[r²SCAN+rVV10] titanium molybdenum tungsten sulfide (Ti2MoWS8) (Pm) (remark: doubtful: it includes the strain energy of another functional's geometry): energy of mixing from TiMoS4 and TiWS4 in the R3m structure = -1.402 meV/atom
[HSE06@PBE] hexagonal molybdenum ditelluride, nanosheet, 3 layers: calculated band gap = 1.23 eV [experimental value: MoTe2 (P63/mmc): optical gap 1.1 eV (nanostructure, 1 layer, absorption spectrum)]
[DFT-LDA] zincblende beryllium telluride (110), 11.9 Å film: electron affinity = 3.77 eV
[GGA-PBE] iron monosilicide, (001)-oriented slab, about 9 Å thick, with Pd for the outermost Fe (remark: doubtful): calculated band gap = 0.00 eV
[r²SCAN+SOC] In2Te2S (010) (Cm), 4.3 Å film (remark: doubtful: it includes the strain energy of another functional's geometry): surface energy = 0.26 J/m²
[SCAN] GeSi2 (P3m1): calculated widest gap near the Fermi level = 0.837 eV, calculated gap between filled and empty levels = 0.837 eV
[GGA-PBEsol] tungsten chromium phosphide (WCr2P3) (P-6m2): volume = 12.7 Å³ per atom
[PET-OMat-S (machine-learned potential)] Ga3P2As (Imm2): volume = 21.8 Å³ per atom
[GGA-PBEsol] rhodium nickel arsenide (RhNiAs) (P4/nmm), (100)-oriented surface, 7.1 Å film: surface energy = 1.77 J/m²
[HSE] magnesium zinc oxide (MgZn5O6) (Cm), neutral Zn vacancy (VZn) (site 2 of 5), 36-atom cell: calculated widest gap near the Fermi level = 2.300 eV, calculated gap between filled and empty levels = 0.213 eV, net spin moment of the cell = 2 μB, largest spin moment on one atom = 0.504 μB
[Stillinger-Weber (force field)] Hg4Se3S (P-43m): shear modulus (Hill average) = 19.98 GPa, Young's modulus (Hill average) = 53.49 GPa, energy of mixing from HgSe and HgS in the F-43m structure = 2.589 meV/atom, Poisson's ratio (Hill average) = 0.339, longitudinal speed of sound in a polycrystal = 3.174 km/s, transverse speed of sound in a polycrystal = 1.568 km/s
[GGA-PBE] Cd2AsCl (P3m1), (11-20) surface, 8.8 Å film: electron affinity = 4.41 eV